With WC, we obtain for Zr2TiNb6 in Fmmm (at 3 GPa) a mean density of states in a window of roughly ±0.2 eV centred on E_F of 1.572 states/eV per atom.
Calculations on TiWGe in I4mm with DFT (PBEsol) yield a ρ of 11.10 g/cm^3, a mean nearest-neighbour distance of 2.706 Å, a lattice parameter along the a axis of 3.296 Å, a c-axis length of 8.383 Å and a mean bond length between the Ge site and its 10 nearest neighbours of 2.734 Å.
With DFT (r2SCAN), we obtain for Ca2CoNiIn4 in Amm2 (remark: doubtful: a missing or small moment may come from starting with too little spin, or none) a frequency of the lowest Γ-point optical mode (negative values denote imaginary frequencies) of 77.73 cm-1.
With rVV10, we obtain for Ge3S5Se in Cm (+3% biaxial strain in the (001) plane) a theoretical lowest direct band-gap energy E_dir of 0.195 eV.
With MACE-MPA-0 (machine-learned potential), we obtain for Au6LiAg in Cmmm (+1.5% uniaxial strain along [010]) (remark: without LO-TO splitting) a maximum zone-center phonon frequency (no LO-TO splitting) of 238 cm-1.
Calculations on HfRh2Cu in Fm-3m with DFT (PBEsol) yield an elastic stiffness constant C44 of 98.06 GPa, a polarization-averaged intraband plasma energy of 4.234 eV, an orientationally averaged ρλ figure of merit of 10.53 10⁻¹⁶ Ω m² and a VRH Poisson's ratio of 0.383.
Calculations on W2Cu3Zn in P4/mmm with DFT (r2SCAN) yield a 300 K lattice-scattering resistivity in the basal plane of 9.800 μΩ·cm, a 300 K lattice-scattering resistivity along c of 28.09 μΩ·cm, a λ_ep of 0.487 and an electronic mean free path ℓ at 300 K of 9.884 nm.
With DFT (PBEsol), we obtain for In3Ge in I4/mmm a frequency of the lowest Γ-point optical mode (negative values denote imaginary frequencies) of 39.70 cm-1.
With DFT (PBEsol), we obtain for CdB2PbO6 in R-3 (+2.4% biaxial strain in the (10-10) plane) (remark: without LO-TO splitting) a maximum zone-center phonon frequency (no LO-TO splitting) of 1201 cm-1.
With r2SCAN+SOC, we obtain for HgHf2Ti in P4/mmm (remark: doubtful) a mean density of states in a window of roughly ±0.2 eV centred on E_F of 0.974 states/eV per atom.
Calculations on MgHf3N4 in Pm-3m with HISS yield a cell volume per atom of 11.2 Å3/atom.
With CAM-B3LYP, we obtain for hexagonal diamond Si (-0.75% biaxial strain in the (0001) plane) a cell volume per atom of 19.8 Å3/atom. Experiment gives unstrained Si (Fd-3m) a volume of 20.02 Å³/atom (300 K, diffraction).
With DFT (PBEsol), we obtain for Y3HfZn4 in P4/mmm a theoretical energy gap of 0.00 eV.
With hybrid DFT (HSE06), we obtain for GaAl2P3 in Imm2 (+1% uniaxial strain along [100]) a theoretical energy gap of 2.24 eV.
Calculations on Mg8In in I4/mmm with mBEEF yield a mean density of states in a window of roughly ±0.2 eV centred on E_F of 0.383 states/eV per atom.
Calculations on CdPbF6 in R-3 (-1.5% biaxial strain in the (0001) plane) with DFT (PBEsol) yield a cell volume per atom of 16.0 Å3/atom.